Simulation summary

| Formula | Symmetry | Case | Functional | Remark | Result | expt. |
|---|---|---|---|---|---|---|
| L12 TiPt3 | Pm-3m | - | r2SCAN | without LO-TO splitting | highest zone-center phonon frequency 172 cm⁻¹ | - |
| Ti2Ru3Al | P4/mmm | - | rev-vdW-DF2 | - | density of states within about 0.2 eV of the Fermi level 0.424 states/eV per atom | - |
| Cu2Sb | Fm-3m | on the lattice of Rh2Sb | r2SCAN | - | calculated band gap 0.0 eV | unstrained Cu2Sb (P4/nmm): band gap = 0 eV (a metal, no gap) |
| Be2GeTiP4 | I-4 | - | MACE-MPA-0 (machine-learned potential) | without LO-TO splitting | highest zone-center phonon frequency 446 cm⁻¹ | - |
| Pb3SnSe4 | R-3m | - | GFN1-xTB (tight binding) | - | volume 25 Å³ per atom | - |
| MgGa2Se4 | P-42m | - | PBEsol | - | lattice constant a 5.459 Å; lattice constant c 5.837 Å; density 4.579 g/cm³; mean distance to the nearest neighbour 2.450 Å | - |
| LaHgHfAs3 | P2_1/m | - | PBEsol | without LO-TO splitting | highest zone-center phonon frequency 218 cm⁻¹ | - |
| WCu | P6_3/mmc | - | TM | - | density of states within about 0.2 eV of the Fermi level 1.056 states/eV per atom; mean Fermi velocity 2.987 10⁵ m/s | - |